When cubic perovskite RbPbCl3 (space group #221) is calculated with r2SCAN meta-GGA, the bulk modulus B is 24 GPa.
We ran r2SCAN meta-GGA on ThPa2Hf2P5 (space group R3m) and found that its bulk modulus B is 136 GPa.
We ran r2SCAN meta-GGA on orthorhombic TiNiSi (space group Pnma) and found that its bulk modulus B is 187 GPa.
We ran DFT (PBE) on HfMoSi (space group #189) and found that its bulk modulus B is 183 GPa.
When LaPd2Sb2 (space group #129) is calculated with r2SCAN meta-GGA, the bulk modulus B is 101 GPa.
We ran r2SCAN+rVV10 on LiHoO2 (space group #14) and found that its bulk modulus B is 118 GPa.
We ran r2SCAN meta-GGA on Pd3US4 (space group Pm-3n) and found that its bulk modulus B is 111 GPa.
When Eu2RhSi3 (space group #20) is calculated with r2SCAN meta-GGA, the bulk modulus B is 85 GPa.
We ran r2SCAN meta-GGA on Cr7B10 (space group Cmmm) and found that its bulk modulus B is 228 GPa.
We ran r2SCAN+rVV10 on AgCuS (space group #63) and found that its bulk modulus B is 54 GPa.
We ran DFT (PBE) on ErOs3Si2 (space group #74) and found that its bulk modulus B is 205 GPa.
In the lab, CaCrO4 (I41/amd) shows a bulk modulus of 103.7 GPa (powder, energy-dispersive X-ray diffraction in a diamond anvil cell). We ran r2SCAN meta-GGA on chromatite (CaCrO4) and found that its bulk modulus B is 80 GPa.
When U2O3Cl4 (space group C2/m) is calculated with r2SCAN+rVV10, the bulk modulus B is 26 GPa.
We ran r2SCAN meta-GGA on CrRh2Te4 (space group C2/m) and found that its bulk modulus B is 64 GPa.
When PbSe2 (space group #140) is calculated with r2SCAN+rVV10, the bulk modulus B is 54 GPa.
We ran r2SCAN meta-GGA on LaRhZn2 (space group #63) and found that its bulk modulus B is 76 GPa.
Experimentally, SrBrF (P4/nmm) has a bulk modulus of 52 GPa. We ran r2SCAN meta-GGA on matlockite-type SrBrF (space group P4/nmm) and found that its bulk modulus B is 42 GPa.
When Rb3Mg4Sb5O18 (space group #150) is calculated with r2SCAN+rVV10, the bulk modulus B is 57 GPa.
We ran r2SCAN meta-GGA on RuOsTe4 (space group #14) and found that its bulk modulus B is 129 GPa.
When LiHfSn (space group #194) is calculated with r2SCAN meta-GGA, the bulk modulus B is 88 GPa.
When Ac2AlTiO6 (space group #139) is calculated with r2SCAN+U, the bulk modulus B is 190 GPa.
When Sr2VSiO6 (space group #225) is calculated with r2SCAN meta-GGA, the bulk modulus B is 195 GPa.
When PrIr2B2 (space group #70) (no spin) is calculated with DFT (PBE), the bulk modulus B is 191 GPa.
When Rb2PdC4 (space group #164) is calculated with r2SCAN+rVV10, the bulk modulus B is 34 GPa.
When Li2MgGe (space group #225) is calculated with r2SCAN meta-GGA, the bulk modulus B is 43 GPa.
When Ca2BiVO6 (space group #36) is calculated with r2SCAN+rVV10, the bulk modulus B is 78 GPa.
When Na4TiS4 (space group #114) is calculated with r2SCAN+rVV10, the bulk modulus B is 30 GPa.
When BaZnO2 (space group #152) is calculated with r2SCAN meta-GGA, the bulk modulus B is 93 GPa.
As measured, CaSnO3 (Pnma) has a bulk modulus of 163 GPa (high-pressure diffraction). When perovskite CaSnO3 is calculated with DFT (PBE), the bulk modulus B is 143 GPa.
When GdTiSbO6 (space group #149) is calculated with r2SCAN meta-GGA, the bulk modulus B is 158 GPa.
When CoNiGe2 (space group P21/m) is calculated with r2SCAN meta-GGA, the bulk modulus B is 160 GPa.
We ran r2SCAN+rVV10 on Rb2Se2 (space group #189) and found that its bulk modulus B is 17 GPa.